First-principles data

WC predicts that Ge2SbGaTe5 (P3m1) (-0.75% biaxial strain in the (0001) plane) has a calculated band gap of 0.0 eV. HSE06+D3(BJ) gives wurtzite silver iodide a calculated band gap of 2.5 eV. In experiments on it, the band gap is 2.8 eV. HSEsol predicts that trigonal B2NP (P3m1) (under uniaxial strain of +1% in the [0001] direction) has a calculated band gap of 0.9 eV. HSE predicts that rhombohedral ordered AlP0.75As0.25 (R3m) (under uniaxial strain of -3% in the [1-100] direction) has a calculated band gap of 1.7 eV.